In the lab, SbNi3 (Pmmn) shows a volume of 13.02 Å³/atom (diffraction). At the DFT (PBEsol) level, orthorhombic SbNi3 shows a volume of 12.4 Å³ per atom.